DFT results

Formula	Symmetry	Case	Method	Remark	Result	measured
W₄S₃Se₅	P3m1, No. 156	-1% biaxial strain in the (0001) plane	LDA	-	hole effective mass (harmonic mean over directions) 0.969 m0	-
omega-phase titanium	-	-	EAM (force field)	-	frequency of the lowest Γ-point optical mode (negative values denote imaginary frequencies) -91.57 cm-1	-
In₂ScTiO₆	I4/m, No. 87	-	PBE	-	mean atomic volume 12 Å³ per atom	-
CSi5	P3m1	-	PET-MAD-S 1.6 (machine-learned potential)	-	modulus of rigidity (Hill average) 62.78 GPa; VRH-averaged elastic modulus E 157.2 GPa; C11 173.1 GPa; C12 54.31 GPa; C13 62.95 GPa; C33 261.5 GPa	-
TiPtCuAl₃	Amm2, No. 38	at 1.5 GPa	r2SCAN	-	electronic DOS in a window of about ±0.2 eV centered on the Fermi energy 0.422 states/eV per atom	-
In₄SbBi₃	Amm2, No. 38	-0.8% uniaxial strain along [010]	SevenNet-l3i5 (machine-learned potential)	-	energy relative to the unstrained structure 0.085 meV/atom; uniaxial stress (+ tensile, − compressive) -0.111 GPa	-
CrNbSe2O10	P4	-	CHGNet 0.3.0 (machine-learned potential)	-	B0 33 GPa	-
NaVSeS	P-6m2, No. 187	-	MS2	doubtful: the gap is so narrow that the bands may be crossed or inverted	calculated lowest direct band-gap energy E_dir 0.079 eV	-
MgZnSe₂	P3m1, No. 156	-	PBEsol	-	B0 55 GPa	-
BaCaTi₂O₆	I-42m, No. 121	-	PBEsol	-	calculated VBM–CBM gap 2.0 eV	-
VSSe	-	2D sheet, +0.5% biaxial strain in its plane	PBEsol	-	calculated VBM–CBM gap 0.0 eV	-
8H-zinc sulfide	-	+3% uniaxial strain along [0001]	PET-OMAD-S (machine-learned potential)	-	mean atomic volume 20 Å³ per atom	unstrained ZnS (8-layer polytype, P63mc): volume 19.71 Å³/atom (diffraction)